Computed values

Formula; Symmetry; Theory; Remark; Result; experimental value
AcK3Nd2Te6; C2/m; r2SCAN+rVV10; 4f levels left out; "energy above hull 4 meV/atom; density 5.07 g/cm³; formation energy with spin-orbit coupling -1.682 eV/atom"; -
CaIn7Pd5; Imm2; r2SCAN; -; "field gradient Vzz (Ca) 0.75 ×10²¹ V/m²; field gradient's asymmetry (Ca) 0.72; quadrupole coupling size (Ca) 0.741 MHz; highest NQR line (Ca) 0.150 MHz"; -
BiCo4O8; C2/m; r2SCAN+U; -; bulk modulus 130 GPa; -
ordered Sr0.625Ca0.375Te; R-3m; r2SCAN+rVV10; -; distance to the next valence band 0.00 eV; -
CePtSn; P-62m; r2SCAN; -; site moments (Ce) 0.99 μB; CePtSn (Pnma): ordered moment = 0.84 μB (for Ce, the root mean square of a modulated moment, at 2 K, by neutron diffraction, on a single crystal)
Cu3RuZr4; P4/mmm; r2SCAN; -; "electrons per atom (filled shells, Zr 4d) 3.2; band centre from the Fermi level (filled shells, Zr 4d) -2.20 eV; electrons per atom (filled shells, Ru 4d) 7.4; band centre from the Fermi level (filled shells, Ru 4d) -2.70 eV; electrons per atom (filled shells, Cu 3d) 9.6; band centre from the Fermi level (filled shells, Cu 3d) -3.39 eV"; -
GaMgO4V; P41; r2SCAN+U; -; volume 10.6 Å³ per atom; -
Ba2RhSn6; P-3m1; r2SCAN; -; "unscreened plasma energy of free electrons 3.20 eV; least unscreened plasma energy over polarisations 3.13 eV; lowest plasmon 12.09 eV; plasmonic quality −ε1/ε2 at 633 nm 0.08; sunlight absorbed by an opaque piece 40 %; daylight through a 10 nm film 24 %"; -
Ag2HfF6; P42/mnm; r2SCAN; -; formation energy -2.77 eV per atom; -
AgBr2Cs; Cmcm; r2SCAN+rVV10 shifted to the HSE06 gap; -; "refractive index at 589 nm (along a) 1.90; refractive index at 589 nm (along b) 1.92; refractive index at 589 nm (along c) 1.92"; -
C14H17Cl3CuN2O2; P-1; r2SCAN+rVV10; -; "mean Bader charge (N) -0.87 e; mean Bader charge (H) 0.04 e; mean Bader charge (Cu) 1.15 e; mean Bader charge (C) 0.20 e; mean Bader charge (O) -1.20 e; mean Bader charge (Cl) -0.19 e"; -
Ag6RhF8; R-3m; r2SCAN; -; "field gradient Vzz (Ag) 3.84 ×10²¹ V/m²; field gradient's asymmetry (Ag) 0.16; field gradient Vzz (Rh) 0.49 ×10²¹ V/m²; field gradient's asymmetry (Rh) 0.00"; -
CaCu8Pd3; P3m1; r2SCAN; -; volume 13.5 Å³ per atom; -
NiPd4Pt2; Cmmm; r2SCAN; -; "mean Bader basin volume (Ni) 10.5 Å³; mean Bader basin volume (Pd) 14.8 Å³; mean Bader basin volume (Pt) 16.5 Å³"; -
Ba2InZn6; P-3m1; r2SCAN; -; "colour CIELAB (L*) 84; colour CIELAB (a*) 4; colour CIELAB (b*) 0.00; colour CIELAB (C*) 4"; -
CeK2ScSe4; P2/m; r2SCAN+rVV10; -; hole mass (along b) 18 m_e; -
InBO2; P41; r2SCAN; -; "bulk over shear modulus 1.57; longitudinal sound speed 3.13 km/s; transverse sound speed 1.84 km/s; mean sound speed 2.04 km/s; Debye temperature 245 K; minimum lattice thermal conductivity 0.62 W/(m K)"; -
CaO7Rb2Ta2; I4/mmm; r2SCAN; -; hole mass (in the ab plane) 2.3 m_e; -
Cl6CsMgV; C2; r2SCAN+U+rVV10; -; magnetic moment 0.22 μB per atom; -
Cs6SCl2; Pnnm; r2SCAN+rVV10; -; "states at the Fermi level per eV per atom of its element (S 3p) 0.030; states at the Fermi level per eV per atom of its element (Cl 3p) 0.011"; -
Mg(ClO4)2; P21/c; r2SCAN; -; "hole mass (at 3° from c) 4.8 m_e; hole mass (along b) 5.0 m_e; hole mass (at 3° from the normal to the bc plane) 35 m_e"; -
La2PtSi2; C2/m; r2SCAN; -; volume 23.7 Å³ per atom; -
YRhP; P213; r2SCAN; -; "states at the Fermi level per eV per atom of its element (Y 4d) 0.24; states at the Fermi level per eV per atom of its element (Rh 4d) 0.18; states at the Fermi level per eV per atom of its element (P 3p) 0.099"; -
PdRu3Ti8; P4/mmm; r2SCAN; -; volume 15.3 Å³ per atom; -